DFT results

At the r2SCAN level, Ni2Co2Fe (space group P4/n, no. 85) (SL with (m, n) = (2, 2)) shows a magnetic moment per atom of 1.55 μB per atom.
According to LDA, Ni2Fe (space group P-3m1, no. 164) has a magnetic moment per atom of 1.22 μB per atom. In experiments on Ni2Fe (alloy, Fm-3m), the saturation moment per atom is 1.444 μB (2 K, SQUID).